First-principles data

LiY3SiSe6S (space group P63) | r2SCAN | largest longitudinal piezoelectric stress coefficient 1.89 C/m² | largest longitudinal piezoelectric strain coefficient 117.4 pC/N | largest longitudinal piezoelectric voltage coefficient 275.9 mV m/N | largest piezoelectric shear coefficient 129.6 pC/N | hydrostatic piezoelectric coefficient 19.2 pC/N | largest coupling of a longitudinal thickness vibration 27.3 %
Na5Sn2 (space group R-3m) | r2SCAN, from the Fermi surface | mean plasma frequency 2.87 eV
wurtzite lithium fluoride | r2SCAN+rVV10 | static dielectric constant 4.1; vs measured: LiF (Fm-3m): static permittivity 9.01 (tabulated)
Mg2SBr2 (space group P-3m1) | an independent-particle absorption spectrum (r2SCAN+rVV10, shifted to HSE06's gap) (remark: by direct transitions alone, 0.30 eV above the indirect gap) | photon energy at which absorption reaches 1 per μm 5.25 eV